DFT results

compound, space group, case, theory, remark, magnetic moment [Bohr magnetons per atom], measured
Co4IrAl5, P4/mmm, -, PBEsol+SOC, doubtful, 0.0, -
CoPtPdCu, F-43m, -, HSE12s, -, 0.6, -
TiTaNiGa5, P4/mmm, same cell size and shape as TiTaNiAl5, WC, -, 0.1, -
Mn2Au5Si, Pbam, -, optB86b-vdW, -, 1.0, -
NiTiO3, R3, -, PBEsol, doubtful: the cell isn't fully relaxed, 0.4, "NiTiO3 (R-3): saturation moment per atom = 0.446 μB (in a saturating field, 1.5 K, pulsed-field magnetisation)"
MnFe3PtNi3, Imm2, -, optPBE-vdW, -, 1.5, -
TlMnF6, R-3, -, r2SCAN, -, 0.5, -
Y3MnAl3SiGe, P-6, spins ferromagnetic, r2SCAN, -, 0.2, -